Calculated properties

compound & space group & case & functional & result & measured \\
\hline
Mg2AgCuSb2 & R3m & Cd substituting for Cu, 1 in 4 & GGA-PBE & lattice constant a 4.599 Å; lattice constant c 22.48 Å; mean distance from the doped site to its 8 nearest neighbours 2.940 Å; change in volume per atom 3.998 % & - \\
sodium sulfate (V) & - & (001) surface plane, 9.4 Å film & GGA-PBE & mean distance to the nearest neighbour 1.745 Å; distance between the film's outermost nuclei 7.971 Å; shortest distance between two atoms 1.497 Å & - \\
CdFeO2 (cadmium iron oxide) & I4_122, no. 98 & - & r²SCAN & density of states within about 0.4 eV of the Fermi level 0.085 states/eV per atom; spin polarisation near the Fermi level 51.75 %; largest spin moment on one atom 3.394 μB & - \\
ordered Hf0.75Zr0.25O2 & I-42m, no. 121 & - & GGA-PBE & calculated widest gap near the Fermi level 4.557 eV; calculated gap between filled and empty levels 4.557 eV & - \\
MnP-type platinum silicide & - & (010) surface plane, 3.6 Å film & LDA & density of states within about 0.2 eV of the Fermi level 0.641 states/eV per atom & - \\
ordered Ta0.75Nb0.25C & Cmmm, no. 65 & substitutional chlorine impurity at the carbon site (ClC) (next to 1 Nb and 5 Ta), 1 in 16 & GGA-PBE & substitution energy 3.13 eV & - \\
iridium (Ir) & - & (110) surface plane, 4.1 Å film & SevenNet-l3i5 (machine-learned potential) & surface energy 2.74 J/m2 & - \\
AlGaO3 (aluminum gallium oxide) & R3c, no. 161 & - & PBEsol+D3(BJ) & calculated smallest direct gap 3.923 eV & AlGaO3 (alloy, R-3c): band gap 6.45 eV (film, XPS energy-loss onset) \\
VSn2S2Se4 & C2/m, no. 12 & sheet, 1 layer & GGA-PBEsol & net magnetic moment 0.12 μB/atom & - \\
Ag2MgC2O6 & P-1, no. 2 & - & GGA-PBEsol & volume 10.9 Å³/atom & - \\
diiron arsenide (Fe2As) & P4/nmm, no. 129 & (001) surface plane, 11.6 Å film & GGA-PBEsol & mean distance to the nearest neighbour 2.385 Å; distance between the film's outermost nuclei 9.165 Å; shortest distance between two atoms 2.315 Å & - \\
orthorhombic Ti3Sn & - & - & GGA-PBE & density of states within about 0.2 eV of the Fermi level 0.993 states/eV per atom & - \\
calcium fluoride (CaF2) & Pmc2_1, no. 26 & - & GGA-PBEsol & calculated smallest direct gap 6.604 eV & CaF2 (Fm-3m): smallest direct gap 12.1 eV (far-UV reflectance) \\
ordered Mg0.5Zn0.5Se & R3m, no. 160 & neutral selenium vacancy (VSe) (next to 3 Mg and 1 Zn), 28-atom cell, from the pure elements & PET-OMat-S (machine-learned potential) & formation energy 3.63 eV & - \\
ordered Hf0.25Ti0.75N & C2/m, no. 12 & (010) surface plane, 4.6 Å film & GGA-PBEsol & mean distance to the nearest neighbour 2.051 Å; distance between the film's outermost nuclei 3.010 Å; shortest distance between two atoms 2.016 Å & - \\
germanium nitride (Ge3N4) & I-43d, no. 220 & - & GGA-PBE & mean electronic relative permittivity 5.880; long-wavelength refractive index (mean over directions) 2.425; birefringence (extraordinary less ordinary index) 0.000 & Ge3N4 (Fd-3m): refractive index 2.4 (Brillouin scattering combined with laser ultrasonics) \\